[r²SCAN] hexagonal Mn1 Se1 (No. 194): maximum site-projected spin moment = 4.218 μ_B
[HSEsol] tetragonal As1 Cl1 Mn2 (No. 99): maximum site-projected spin moment = 4.164 μ_B
[PBE+U] monoclinic Ga1 I1 Mn1 Se2 (No. 10): maximum site-projected spin moment = 4.510 μ_B
[r²SCAN] Li4RuCo3O8 (R-3m): maximum site-projected spin moment = 2.870 μ_B
[PBEsol] rhombohedral Bi2 Fe1 O6 Sc1 (No. 146), ε_biax = +1% in the (0001) plane: maximum site-projected spin moment = 3.938 μ_B, elastic strain energy = 2.104 meV per atom, mean in-plane stress σ_∥ (positive = tensile) = 2.826 GPa
[PBE+U] trigonal Cr2 O9 Sr3 Ti1 (No. 164): maximum site-projected spin moment = 2.840 μ_B
[PBE] CoCu4In (Cmc21): maximum site-projected spin moment = 1.470 μ_B
[LDA] monoclinic O8 Ti1 W1 Zr2 (No. 6): maximum site-projected spin moment = 0.002 μ_B
[PBE+U] AgTlCrO3 (Pnma): maximum site-projected spin moment = 2.890 μ_B
[PBE+U] monoclinic Fe3 O6 Re1 (No. 14): maximum site-projected spin moment = 3.720 μ_B
[r²SCAN] orthorhombic Cu1 Nd2 O4 (No. 69): maximum site-projected spin moment = 2.861 μ_B [measured: Cu1 Nd2 O4 (I4/mmm): ordered moment 1.3 μB (for Nd, 0.4 K, neutron diffraction)]
[r²SCAN] VS2, sheet, +2% biaxial strain in its plane: maximum site-projected spin moment = 0.966 μ_B, elastic strain energy = 10.04 meV per atom, average in-plane stress (tensile positive) = 2.640 N/m
[PBE] orthorhombic B6 Fe8 Sr3 (No. 69): maximum site-projected spin moment = 1.550 μ_B
[rev-vdW-DF2] rhombohedral Cr2 Se2 Te1 (No. 160): maximum site-projected spin moment = 3.018 μ_B
[r²SCAN] KFeAs3O9 (R3): maximum site-projected spin moment = 3.710 μ_B
[HSE06] Hf2NbTiO8 (I-42m): maximum site-projected spin moment = 0.803 μ_B
[rSCAN] rhombohedral Ba1 Fe1 La2 O6 (No. 148): maximum site-projected spin moment = 3.411 μ_B
[r²SCAN] triclinic F12 Mn2 Sr2 V1 (No. 2): maximum site-projected spin moment = 4.570 μ_B
[PW91] Cr1 Ge2 Mo1 Te6, sheet: maximum site-projected spin moment = 3.331 μ_B
[LDA] cubic Ba2 Fe1 I6 (No. 225) (remark: doubtful): maximum site-projected spin moment = 3.070 μ_B
[PBE+U] tetragonal As2 Co1 O7 Rb2 (No. 113): maximum site-projected spin moment = 2.710 μ_B
[WC] Ni1 O3 P1, sheet, lattice fixed to that of TiPO3: maximum site-projected spin moment = 1.546 μ_B
[PBEsol] AgMnF4 (P-43m): maximum site-projected spin moment = 3.648 μ_B
[PBEsol] monoclinic Fe1 K1 Te2 (No. 15): maximum site-projected spin moment = 2.939 μ_B